Calculated properties

| Formula | Space group | System | Functional | Remark | Result | lab value |
|---|---|---|---|---|---|---|
| Li7Ni8CuBi8 | Fm-3m | - | r2SCAN+rVV10 | - | formation energy -0.23 eV atom⁻¹ | - |
| Rh4In3Bi | Im-3m | (110) surface | RPBE | - | H adsorption energy (RPBE) -0.18 eV | - |
| Cu2AsO4 | I41/amd | neutral O vacancy, O-rich | DFT (r2SCAN) | - | energy of formation 1.87 eV | - |
| LaCu11Ga | C2/m | - | DFT (r2SCAN) | +1.54 eV on another face | r2SCAN-calculated ΔΔE_ads(H − S) 1.93 eV | - |
| NaCu5As2S8 | Pm | - | DFT (r2SCAN) | - | net magnetic moment μ 0.00 μB per atom | - |
| α-TeO2 | P41212 | - | hybrid DFT (HSE06) | - | calculated direct band gap 4.21 eV; calculated band gap with SOC 4.06 eV; theoretical density 5.75 g/cm^3; formation energy with respect to competing phases 17 meV per atom | smallest direct gap = 3.79 eV (alpha-TeO2 (paratellurite), powder, diffuse reflectance spectroscopy), optical gap = 3.75 eV (α), density = 5.9 g/cm³ |
| Ba2HfSe4 | P4_2/ncm | - | DFT (r2SCAN) | - | net magnetic moment μ 0.00 μB per atom | - |
| CsCl-type RhGa | - | (210)-oriented surface | DFT (r2SCAN) | - | surface formation energy 1.52 J/m² | - |
| Fe7Pd3 | P-1 | - | DFT (r2SCAN) | - | formation energy -0.05 eV atom⁻¹ | - |
| Nb18N19 | Pmm2 | - | DFT (r2SCAN) | - | theoretical density 7.93 g/cm^3; formation energy with respect to competing phases 24 meV per atom; energy of cohesion 6.89 eV atom⁻¹; density of states at the Fermi level 0.15 per eV per atom | - |
| Ba2PtScO3 | P4/nmm | - | DFT (r2SCAN) | - | theoretical density 7.10 g/cm^3; formation energy with respect to competing phases 97 meV per atom; energy of cohesion 5.89 eV atom⁻¹; density of states at the Fermi level 0.11 per eV per atom | - |
| In2MoO6 | P321 | (01-11)-oriented surface | DFT (r2SCAN) | - | surface formation energy 0.98 J/m² | - |
| BaGeN2 | Cmce | Ga_Ge | derived from HSE06, and from the study of a defect (r2SCAN, against HSE06's band edges, with one trapped carrier's self-interaction removed) | - | energy distance of the dopant acceptor level from the valence or conduction band edge, whichever is closer 0.56 eV | - |
| NaBaLaWO6 | P2_1 | - | r2SCAN+U | - | theoretical density 6.80 g/cm^3; formation energy with respect to competing phases -16 meV per atom | - |
| RbCaAgSnO4 | P2_1/m | - | DFT (r2SCAN) | - | average volume per atom 15.6 Å^3/atom | - |
| InTa2Se4 | Pmm2 | - | r2SCAN+rVV10 | - | formation energy -0.82 eV atom⁻¹ | - |